DFT results

Formula	Space group	System	measured	Method	Remark	Result
C₆H₄ClBi₃	P-1	-	-	r2SCAN+D3(BJ)	-	ΔHf 0.54 eV atom⁻¹
ordered Hf₀.₇₅Ti₀.₂₅Se₂	R-3m	at 1.5 gigapascals	-	rev-vdW-DF2	-	volume per atom 23.7 Å³/atom
AlB₄N₅	I-4m2	(100) in-plane biaxial strain of -1.5%, no out-of-plane cell relaxation	-	TASK	-	calculated band gap 4.36 eV
In₃Ga₃Sb₅As	Pm	-	-	r2SCAN	-	ΔHf -0.17 eV atom⁻¹
BaCuZn₂	R-3m	-	-	PBEsol	-	volume per atom 22.8 Å³/atom
Ca₂LaAsO₆	P2₁/c	-	-	PBEsol	-	electron effective mass m* 0.72 mₑ
B1 cadmium oxide	-	biaxial ε∥ = +1.6%, (001) plane	-	optB86b-vdW	-	DOS within ~0.2 eV of EF 0.205 states/eV per atom; mean Fermi velocity ⟨vF⟩ 2.195 10⁵ m/s; strain energy 3.797 meV/atom; ⟨σ∥⟩ (tension positive) 2.982 GPa
Mg₅BeS₃Se₃	P3m1	-	-	PBEsol	-	hole eff. mass (directional harmonic avg.) 0.700 mₑ
UCoGa	P-62m	-	-	r2SCAN	doubtful	compression modulus 123 GPa
Zr3TiNb2Ge4	Amm2	-	-	HSE06	-	DOS within ~0.2 eV of EF 0.347 states/eV per atom
Sr₂ZnPSb	Cmc2₁	at 4 gigapascals	-	EV93	-	calculated direct band gap 0.551 eV
In5P2BiSb2	R3m	-	-	r2SCAN	-	volume per atom 31.8 Å³/atom
Yb₄P₂O	I4/mmm	-	-	PBEsol	-	elastic modulus C13 32.00 GPa; elastic modulus C33 155.2 GPa; elastic modulus C44 42.60 GPa; median of the energy distribution of optical transitions 3.876 eV; isotropic Poisson ratio (VRH) 0.216; polycrystalline longitudinal sound velocity 4.046 km s⁻¹
La₂YBiO₄Te₂	Amm2	-3% [010] uniaxial strain	-	PBEsol	-	electron effective mass m* 0.97 mₑ
MgHgCdTe₃	P3m1	-	-	r2SCAN	-	ΔHf -0.60 eV atom⁻¹
ordered LaP₀.₅As₀.₅	Imma	-	-	PBEsol	-	crystallographic density Dx 5.773 g cm⁻³; mean nearest-neighbor separation 3.010 Å; unit-cell parameter a 8.546 Å; b-axis lattice constant 12.09 Å; cell length c 8.548 Å
Pt₅TiGe₃	Amm2	using the Pt₅NiGe₃ cell parameters	-	PBEsol+DMFT	-	calculated band gap 0.00 eV
IrCu	Pm-3m	-	-	HSEsol	-	calculated band gap 0.00 eV
Ba2TaO4	I4/mmm	-	-	LDA	-	DOS within ~0.2 eV of EF 0.310 states/eV per atom
Ag₂IrCl₆	R-3	-	-	r2SCAN+D3(BJ)	-	DOS within ~0.2 eV of EF 0.971 states/eV per atom; Voigt–Reuss–Hill shear modulus 9.16 GPa; VRH Young's modulus 24.27 GPa; elastic modulus C11 50.90 GPa; elastic modulus C12 32.16 GPa; elastic modulus C13 10.60 GPa
87R-silicon carbide	-	biaxial ε∥ = +0.8%, (0001) plane	unstrained SiC (R3m): volume = 10.34 Å³/atom (diffraction)	Tersoff (force field)	-	volume per atom 10.5 Å³/atom
CaBe2Ge2-type YIr₂Si₂	-	-	band gap = 0 eV (a metal, no gap)	r2SCAN	-	calculated band gap 0.00 eV
UAs	Pm-3m	-	UAs (Fm-3m): volume = 23.96 Å³/atom (diffraction)	HSE06	-	volume per atom 22.0 Å³/atom
ordered CaZnGe₀.₅Sn₀.₅	P-6m2	-	-	PBEsol	without LO-TO splitting	maximum zone-center phonon frequency (no LO-TO splitting) 229 cm^-1
Ca₄Au₂O	P2₁/m	-	-	MACE-MPA-0 (machine-learned potential)	-	volume per atom 26.7 Å³/atom
TiAl₅TaCr₂	Cm	-	-	PET-OMat-S (machine-learned potential)	-	Voigt–Reuss–Hill shear modulus 59.57 GPa; VRH Young's modulus 155.5 GPa; isotropic Poisson ratio (VRH) 0.305; polycrystalline longitudinal sound velocity 6.056 km s⁻¹; S-wave velocity of the polycrystalline material 3.205 km s⁻¹; θD from the mean sound velocity 433.6 K
In₂TiF₆	C2/m	-	-	WC	-	volume per atom 17.2 Å³/atom
Ti₃Cu₄	I4/mmm	(001) in-plane biaxial strain of +2.4%, no out-of-plane cell relaxation	-	LDA	-	calculated band gap 0.00 eV
CaBeAsH	P3m1	using the CaBePH cell parameters	-	HSE06	-	calculated band gap 1.87 eV
ordered AuIn₀.₅Al₀.₅S₀.₅Se₁.₅	P1	-	-	r2SCAN	-	volume per atom 25.6 Å³/atom
ordered KSn₂Se₀.₅S₃.₅	P1	biaxial ε∥ = +1%, (010) plane	-	PET-OMAD-S (machine-learned potential)	-	volume per atom 29.5 Å³/atom
Ti₂Nb₃Co₅	P4/mmm	using the Ti₂Nb₃Ru₅ cell parameters	-	PBEsol+SOC	-	calculated band gap 0.00 eV